Simulation summary

When the (11-20) surface of In2PSb [P3m1] (8.9 Å film) is calculated with GGA-PBE, the calculated smallest direct gap is 0.977 eV. When a 2D slab of VFeBr6 [R3] (1-layer) is calculated with WC (remark: not the ground state), the work function is 5.65 eV. When a (10-10) slab of hexagonal ZnS (t_film = 9.8 Å) is calculated with GGA-PBEsol, the electron affinity is 3.67 eV. As measured, ZnS (zincblende, F-43m) has an electron affinity of 3.9 eV. When a (100) slab of ordered Ge0.5Si0.5O2 [Pmn21] (t_film = 7.0 Å) is calculated with revPBE+D3(BJ) (remark: doubtful: it includes the strain energy of another functional's geometry), the surface energy is 2.72 J/m2. We ran HSE06@PBE on a (110) slab of zinc-blende AlSb (t_film = 17.6 Å) and found that its calculated band gap is 1.28 eV. Experiment gives bulk AlSb (F-43m) a band gap of 1.65 eV (300 K). When AlIn3Sb3N [R3m] is calculated with r²SCAN, the formation energy is -0.07 eV/atom. When a (0001) slab of hexagonal-diamond Ge (hydrogen-terminated film, 16.8 Å thick) is calculated with PET-OMAD-S (machine-learned potential), the surface energy relative to the bulk and H2 molecules is 0.270 J/m². When LaRhGe3 [I4mm] is calculated with r²SCAN, the density of states within about 0.2 eV of the Fermi level is 0.312 states/eV per atom. We ran GGA-PBE on PbSnSSe [R3m] and found that its elastic constant C44 is 9.21 GPa, its Poisson's ratio (Hill average) is 0.327, its longitudinal speed of sound in a polycrystal is 2.962 km/s, its transverse speed of sound in a polycrystal is 1.503 km/s and its elastic Debye temperature is 166.0 K. When a (001) slab of alpha-PbF2 [Pnma] (t_film = 7.8 Å) is calculated with RPBE, the calculated band gap is 4.44 eV. Measurements on bulk PbF2 (CaF2 type, Fm-3m) find a band gap of 5.0 eV (approximate). When a (11-20) slab of NaYF4 [R-3m] (t_film = 7.9 Å) is calculated with PET-MAD-S 1.6 (machine-learned potential), the surface energy is 0.63 J/m2. When a 2D slab of ordered BiSbSe0.5S0.5Te2 is calculated with HSE (remark: doubtful: it includes the strain energy of another functional's geometry), the energy of mixing from BiSbSeTe2 and BiSbSTe2 as such sheets is -3.348 meV/atom. When YLuTa2O8 [P2] is calculated with r²SCAN, the lattice constant a is 5.095 Å, the lattice constant b is 5.445 Å and the lattice constant c is 5.281 Å. We ran GGA-PBE on a (010) slab of TaW [Cmmm] (t_film = 4.6 Å) and found that its surface energy is 2.73 J/m2. When a (001) slab of rock-salt CaS [Fm-3m] (t_film = 8.5 Å) is calculated with PET-OMAD-S (machine-learned potential), the surface energy is 0.47 J/m2. We ran PET-OMat-S (machine-learned potential) on Ta6SnPb [Pm-3] (remark: doubtful: the cell is unstable against strain in DFT) and found that its shear modulus (Hill average) is 38.80 GPa and its Young's modulus (Hill average) is 108.1 GPa. We ran GGA-PBE on ordered Zn0.75Cd0.25Te0.5Se0.5 [Fmm2] and found that its volume is 28.0 Å³/atom. When Hg at the In position (Hg_In) in zinc-blende InP [F-43m] (on 1 of 16 sublattice sites) is calculated with GGA-PBE (remark: doubtful), the substitution energy is 1.43 eV. We ran PET-OMAD-S+D3(BJ) (machine-learned potential) on HfSn2S5Se [Cm] and found that its formation energy is -0.87 eV/atom. We ran GGA-PBEsol on a (110) slab of Fe2CoNi [P4/mmm] (t_film = 8.1 Å) (remark: doubtful: the cells may differ in a second way, such as a distortion that only some of them made, so their differences needn't come from the stated change) and found that its surface energy is 2.24 J/m2. We ran r²SCAN on Ag at the Pt position (Ag_Pt) in FePtNi6 [P4/mmm] (on 1 of 4 sublattice sites) (remark: doubtful: it includes the strain energy of another functional's geometry) and found that its substitution energy is 1.09 eV. When B2AsSb [R3m] is calculated with GGA-PBE, the calculated widest gap near the Fermi level is 0.816 eV and the calculated gap between filled and empty levels is 0.816 eV. We ran GGA-PBE on a (001) slab of NaCl-type SnSe (t_film = 6.0 Å) and found that its ionization potential is 4.25 eV. In experiments on SnSe (orthorhombic (GeS-type, Pnma)), the ionisation energy is 4.92 eV ((100) face, XPS secondary cut-off). When a (10-10) slab of anti-NiAs-type NbN (t_film = 10.2 Å) is calculated with GGA-PBE, the surface energy is 2.27 J/m2. When Cu3Sn [P63/mmc] is calculated with GGA-PBEsol, the formation energy is -0.04 eV/atom. When Cu3Sn (ε) is measured, the formation enthalpy is -31 kJ/mol (298 K). We ran SevenNet-0 (machine-learned potential) on a (100) slab of HfTiN [Cmmm] (t_film = 10.4 Å) and found that its surface energy is 1.75 J/m2. When Pb at the As position (Pb_As) (site 2 of 2) in TiP-type ZrAs (on 1 of 16 sublattice sites) is calculated with GGA-PBE, the lattice constant a is 3.855 Å, the lattice constant c is 13.01 Å, the mean distance from the doped site to its 6 nearest neighbours is 2.949 Å and the change in volume per atom is 1.534 %. When a (010) slab of ordered GeS0.2Se0.4Te0.4 [Cm] (t_film = 6.0 Å) is calculated with revTPSS (remark: doubtful: the cell's symmetry or starting geometry may have kept it from a lower structure), the calculated smallest direct gap is 0.698 eV. When GeSb2Se4 [R3m] is calculated with optB86b-vdW, the formation energy is -0.26 eV/atom. We ran GGA-PBEsol on a (010) slab of ordered Ga0.75Al0.25N [Cm] (t_film = 4.7 Å) and found that its electron affinity is 4.12 eV. We ran optB86b-vdW on a (110) film of CaAu2Cd (about 7 Å thick, with Mg for the outermost Ca) (remark: doubtful) and found that its work function is 4.44 eV. We ran GGA-PBE on a (11-20) slab of LuAuGe [P63mc] (t_film = 4.4 Å) and found that its work function is 4.17 eV.